Simulation summary

formula; space group; case; functional; result; lab value
IrO2; P42/mnm; Se substituting for Ir, 12.5% Se; HISS; average DOS within approximately ±0.4 eV of the Fermi level 0.187 states/eV per atom; -
RbCo2Se2; I4/mmm; -; HSE12s; "average DOS within approximately ±0.4 eV of the Fermi level 0.159 states/eV per atom; spin polarization ratio near the Fermi energy -100 %; largest on-site spin moment 2.443 Bohr magnetons"; ordered moment = 0.59 μB (single crystal, for Co, SQUID-VSM magnetisation)
orthorhombic Ba-Ag-Sn compound Ba₅Ag₂Sn; #69; neutral V_Sn center, supercell of 32 atoms; HSE06; average DOS within approximately ±0.4 eV of the Fermi level 0.771 states/eV per atom; -
hexagonal La₃ZrSb₅ (lanthanum zirconium antimonide); #193; neutral V_Sb center (7-fold site), supercell of 36 atoms; PBEsol; average DOS within approximately ±0.4 eV of the Fermi level 0.356 states/eV per atom; -
tetragonal ordered EuRhAl₄Si₀.₅Ge₁.₅; #107; -; r2SCAN; "average DOS within approximately ±0.4 eV of the Fermi level 0.485 states/eV per atom; spin polarization ratio near the Fermi energy 57.58 %; largest on-site spin moment 6.480 Bohr magnetons"; -
hexagonal Hf₄ZnGaN₂ (hafnium zinc gallium nitride); #187; -; r2SCAN+SOC; average DOS within approximately ±0.4 eV of the Fermi level 0.293 states/eV per atom; -
tetragonal CaPdAlSi₂ (calcium palladium aluminum silicide); #119; neutral V_Si center, supercell of 45 atoms; r2SCAN+SOC; average DOS within approximately ±0.4 eV of the Fermi level 0.238 states/eV per atom; -
rhombohedral Fe-Co compound FeCo₃; #166; neutral V_Fe center, supercell of 36 atoms; PBEsol; "average DOS within approximately ±0.4 eV of the Fermi level 1.188 states/eV per atom; spin polarization ratio near the Fermi energy -47.29 %; largest on-site spin moment 2.490 Bohr magnetons"; -